DFT results

At the SCAN level, SnGeSi2O8 [P-1] shows a theoretical band gap of 3.16 eV. According to PBE+D3, corundum-type indium(III) oxide (0001) [R$\bar{3}$c, rhombohedral] (9.8 Å film) has a theoretical band gap of 1.34 eV. When bulk In2O3 (corundum type, R-3c) is measured, the band gap is 3.0 eV (approximate). At the PBE0@PBE level, tetragonal Si$_3$GeSn$_2$ (100) [I$\bar{4}$m2, tetragonal] (8.3 Å film, hydrogen-capped) shows a theoretical band gap of 2.15 eV. According to rev-vdW-DF2, a two-dimensional (2D) nanosheet of orthorhombic germanium monosulfide (4 layers) has a theoretical band gap of 1.28 eV. In the lab, GeS (Pnma) shows a band gap of 1.6 eV (nanostructure, 60 layers, absorption edge). At the r2SCAN meta-GGA level, the (10-10) surface of Hf2ZrC3 [P-3m1] (5.7 Å film) shows a theoretical band gap of 0.00 eV. According to HSE06@PBE, hexagonal cadmium sulphide has a theoretical band gap of 2.13 eV. In experiments on it, the band gap is 2.4 eV (295 K). According to r²SCAN+rVV10, orthorhombic PbKP [Imma, orthorhombic] has a theoretical band gap of 0.00 eV. According to GGA-PBE, tetragonal ordered Hf$_{0.5}$Ti$_{0.5}$O$_2$ [I$\bar{4}$m2, tetragonal] has a theoretical band gap of 2.20 eV. Experimentally, Hf0.5Ti0.5O2 (orthorhombic, Pbcn) has an optical gap of 3.42 eV (film, annealed, indirect allowed transition, XPS Hf:Ti 0.38:0.62, optical absorption).